DFT results

Calculations on Na4TlY3O8 [R-3m] with r2SCAN yield a theoretical Eg of 2.14 eV.
Calculations on Rb2HgSiTe4 [I-42m, no. 121] with HSE06 yield a theoretical Eg of 1.55 eV.
With r2SCAN+rVV10, we obtain for C7H3NF2 [P-1, no. 2] a theoretical Eg of 3.69 eV.
With r2SCAN, we obtain for Nb6MnIn [Pm-3, no. 200] a theoretical Eg of 0.00 eV.
With r2SCAN+rVV10, we obtain for GeICl [Pnma, no. 62] a theoretical Eg of 2.75 eV.
With HSE06, we obtain for La2NiMnO6 [Fm-3m, no. 225] a theoretical Eg of 2.46 eV. Experimentally, La2NiMnO6 (monoclinic B-site ordered double perovskite, P21/c) has a band gap of 1.42 eV (ceramic, UV-visible absorption).
Calculations on Hf2ZrAu4Sn4 [I-42m, no. 121] with HSE06 yield a theoretical Eg of 0.61 eV.
With r2SCAN, we obtain for Ta2Nb5Ir [I4/mmm, no. 139] a theoretical Eg of 0.00 eV.
Calculations on NaSbP2S6 [P2_1/c, no. 14] with HSE06 yield a theoretical Eg of 2.80 eV.
Calculations on orthorhombic Ni3Sn2 with r2SCAN yield a theoretical Eg of 0.00 eV.
Calculations on LaMoMnSi2 [I-4m2, no. 119] with r2SCAN yield a theoretical Eg of 0.00 eV.
With HSE06, we obtain for BiFeO3 [C2/m, no. 12] a theoretical Eg of 3.33 eV.
Calculations on CsB3O5 [P2_12_12_1, no. 19] with HSE06 yield a theoretical Eg of 7.21 eV. When it is measured, the optical gap is 7.42 eV (absorption edge).
Calculations on SrNiPdAs2 [P4/nmm, no. 129] with HSE06 yield a theoretical Eg of 0.00 eV.
With r2SCAN, we obtain for PmTb3S6 [P2_1/m, no. 11] (remark: 4f levels left out) a theoretical Eg of 1.35 eV.
With HSE06, we obtain for K3NdY2Se6 [C2/m] (remark: 4f levels left out) a theoretical Eg of 2.72 eV.
With HSE06, we obtain for pyrite-type ZnSe2 a theoretical Eg of 1.66 eV.
With r2SCAN+rVV10, we obtain for Fr2BePo2 [Ibam] a theoretical Eg of 1.64 eV.
Calculations on AcNpN2F [P4/nmm] with HSE06 yield a theoretical Eg of 0.00 eV.
With r2SCAN, we obtain for Na2Mn2TiS6 [C2/m, no. 12] a theoretical Eg of 0.71 eV.
With HSE06, we obtain for Na2NbOF5 [Cm, no. 8] a theoretical Eg of 6.31 eV.
With r2SCAN, we obtain for MgPd6Sb2 [C2/m, no. 12] a theoretical Eg of 0.00 eV.
With r2SCAN, we obtain for Sc5Ru4Pb [P4/mmm] a theoretical Eg of 0.00 eV.
With HSE06, we obtain for K2LiReO4 [I-4, no. 82] a theoretical Eg of 2.96 eV.